Calculated properties

Zr$_{2}$N (space group I4$_{1}$/amd, no. 141) was studied in hybrid DFT (HSE06) (remark: without LO-TO splitting), where its highest-frequency Γ mode without LO–TO splitting equals 542 cm-1.

Mg$_{2}$BaSeS$_{2}$ (space group Immm, no. 71) was studied in PET-OMat-S+D3(BJ) (machine-learned potential) (remark: without LO-TO splitting), where its highest-frequency Γ mode without LO–TO splitting equals 315 cm-1.

Within DFT (PBEsol), MgSrSi (space group Pnma, no. 62) (remark: without LO-TO splitting) is found to have a highest-frequency Γ mode without LO–TO splitting of 274 cm-1.

MoCuPt (space group I4mm) was studied in PET-OMAD-S (machine-learned potential) (remark: without LO-TO splitting), where its highest-frequency Γ mode without LO–TO splitting equals 247 cm-1.

Within MACE-MPA-0 (machine-learned potential), PdPtMgGe (space group Pmmm, no. 47) (remark: without LO-TO splitting) is found to have a highest-frequency Γ mode without LO–TO splitting of 241 cm-1.

Within DFT (r2SCAN), Pt$_{3}$Hf$_{5}$ (space group P-4m2, no. 115) (remark: without LO-TO splitting) is found to have a highest-frequency Γ mode without LO–TO splitting of 231 cm-1.

Ni$_{2}$HfSi$_{2}$ (space group I4/mmm, no. 139) (under 10 GPa) was studied in DFT (PBEsol) (remark: without LO-TO splitting), where its highest-frequency Γ mode without LO–TO splitting equals 564 cm-1.

L12 SnPt$_{3}$ (-1% (001) biaxial strain) was studied in DFT (PBEsol) (remark: without LO-TO splitting), where its highest-frequency Γ mode without LO–TO splitting equals 182 cm-1.

GaPtCa$_{2}$O$_{6}$ (space group R-3, no. 148) (under 4 GPa) was studied in hybrid DFT (HSE06) (remark: without LO-TO splitting), where its highest-frequency Γ mode without LO–TO splitting equals 789 cm-1.

RbHI$_{2}$ (space group I4/mcm, no. 140) (with the lattice vectors of CsHI$_{2}$) was studied in DFT (PBEsol) (remark: without LO-TO splitting), where its highest-frequency Γ mode without LO–TO splitting equals 867 cm-1.

Within hybrid DFT (HSE06), ScAl2Si (space group I4/mmm) (remark: without LO-TO splitting) is found to have a highest-frequency Γ mode without LO–TO splitting of 355 cm-1.

Within r²SCAN+D3(BJ), 2H-chromium disulfide (remark: without LO-TO splitting) is found to have a highest-frequency Γ mode without LO–TO splitting of 523 cm-1.

WC-type zirconium monosulfide was studied in DFT (LDA) (remark: without LO-TO splitting), where its highest-frequency Γ mode without LO–TO splitting equals 341 cm-1.

Within PBEsol+SOC, AuSnBi (space group F-43m) (remark: without LO-TO splitting) is found to have a highest-frequency Γ mode without LO–TO splitting of 93 cm-1.

Ge$_{3}$Si$_{2}$ (space group R-3m, no. 166) (+4.5% (0001) biaxial strain) was studied in DFT (PBEsol) (remark: without LO-TO splitting), where its highest-frequency Γ mode without LO–TO splitting equals 418 cm-1.

In the lab, Si0.5Ge0.5 (diamond-type random alloy, Fd-3m) shows a highest zone-centre phonon of 490 cm⁻¹ (film, 300 K, Raman scattering). SiGe (space group P3m1, no. 156) (under 1.5 GPa) was studied in B3LYP (remark: without LO-TO splitting), where its highest-frequency Γ mode without LO–TO splitting equals 417 cm-1.

Within PET-OMAD-S (machine-learned potential), Ag$_{2}$ZnSnS$_{4}$ (silver zinc tin sulfide) (space group I-4, no. 82) (under 2 GPa) (remark: without LO-TO splitting) is found to have a highest-frequency Γ mode without LO–TO splitting of 345 cm-1.

NiCo$_{3}$Rh$_{2}$Ti$_{2}$ (space group Fmmm, no. 69) ([001] axis strained uniaxially by -1.2%) was studied in PET-MAD-S 1.6 (machine-learned potential) (remark: without LO-TO splitting), where its highest-frequency Γ mode without LO–TO splitting equals 298 cm-1.

Within PET-MAD-S 1.6 (machine-learned potential), Ag$_{2}$CaBaAs$_{2}$ (space group P-3m1, no. 164) (-2% (11-20) biaxial strain) (remark: without LO-TO splitting) is found to have a highest-frequency Γ mode without LO–TO splitting of 203 cm-1.

NiPd$_{2}$RuGe$_{2}$ (space group P-4m2, no. 115) was studied in DFT (PBEsol) (remark: without LO-TO splitting), where its highest-frequency Γ mode without LO–TO splitting equals 286 cm-1.

AlHgSF (space group P3m1, no. 156) was studied in r²SCAN+D3(BJ) (remark: without LO-TO splitting), where its highest-frequency Γ mode without LO–TO splitting equals 860 cm-1.

MoNbSi$_{4}$ (space group C2/m, no. 12) (under 4.5 GPa) was studied in DFT (PBEsol) (remark: without LO-TO splitting), where its highest-frequency Γ mode without LO–TO splitting equals 408 cm-1.

MoYGe (space group P4/nmm, no. 129) was studied in hybrid DFT (HSE06) (remark: without LO-TO splitting), where its highest-frequency Γ mode without LO–TO splitting equals 264 cm-1.

Within rVV10, V$_{2}$HfSnS$_{8}$ (space group P2/m, no. 10) (remark: without LO-TO splitting) is found to have a highest-frequency Γ mode without LO–TO splitting of 332 cm-1.